{"compound": "α-silicon nitride", "space_group": "P31c", "system": "+0.5% strain applied along the [1-100] axis", "method": "GFN1-xTB (tight binding)", "calculated Eg^dir [eV]": 5.186, "experimental value": "unstrained Si3N4 (P31c): optical gap = 5.6 eV (powder, diffuse reflectance edge)"}
{"compound": "Ba4Zr3SnO12", "space_group": "P4/mmm", "method": "r2SCAN", "calculated Eg^dir [eV]": 3.716}
{"compound": "B1 lithium chloride", "system": "+0.8% (110) biaxial strain", "method": "HSE06@PBE", "calculated Eg^dir [eV]": 7.770, "experimental value": "unstrained LiCl (rock-salt, Fm-3m): band gap = 9.5 eV (approximate)"}
{"compound": "PbTiO4", "space_group": "Cmmm", "system": "+2.4% equibiaxial strain in (001), other strain components zero", "method": "HSE06", "calculated Eg^dir [eV]": 2.106}
{"compound": "SrBi2Ta2O9 (strontium bismuth tantalate)", "space_group": "I4/mmm", "system": "-2% (001) biaxial strain", "method": "r2SCAN", "calculated Eg^dir [eV]": 2.989, "experimental value": "unstrained SrBi2Ta2O9 (Cmc21): band gap = 3.94 eV (photoconductivity)"}
{"compound": "Ga5AlP6", "space_group": "P3m1", "system": "+1% uniaxial deformation along [1-100], cell otherwise fixed", "method": "GLLB-SC", "calculated Eg^dir [eV]": 2.136}
{"compound": "Mo2S3Te", "system": "sheet, -3% biaxial strain in its plane", "method": "PBEsol", "calculated Eg^dir [eV]": 1.315}
{"compound": "Rb3TiF7", "space_group": "P4/mbm", "system": "-0.5% strain applied along the [100] axis", "method": "PBE", "calculated Eg^dir [eV]": 3.112}
{"compound": "SnSi3O8", "space_group": "C2", "method": "HSE06", "calculated Eg^dir [eV]": 5.295}
{"compound": "Sn3TiS4Se4", "space_group": "P3m1", "method": "LDA", "calculated Eg^dir [eV]": 0.287}
{"compound": "Ge2Y2Te5", "space_group": "P-3m1", "method": "LDA", "calculated Eg^dir [eV]": 0.908}
{"compound": "β-indium monoselenide", "method": "PBE+D3(BJ)", "calculated Eg^dir [eV]": 0.358, "experimental value": "band gap = 1.34 eV (as the energy of the lowest free exciton, at 17 K, by optical absorption, on a single crystal)"}